Simulation summary

Task: estimate the PET-OMAD-S (machine-learned potential) result for antifluorite Mg2Ge (space group Fm-3m).
Answer: modulus of rigidity (Hill average) 35.30 GPa, aggregate Young's modulus Y (VRH) 85.24 GPa, elastic stiffness coefficient c11 95.54 GPa, elastic stiffness coefficient c12 25.04 GPa, elastic stiffness coefficient c44 35.33 GPa and maximum zone-centre phonon frequency ω_max of the modelled cell 310.3 cm-1
In the lab, Mg2Ge (Fm-3m) shows a shear modulus of 46.9 GPa (single crystal, isotropic average of measured single-crystal elastic constants), a C11 of 118 GPa (single crystal, 298 K, adiabatic), a C12 of 23 GPa and a C44 of 47 GPa (single crystal, 298 K, adiabatic).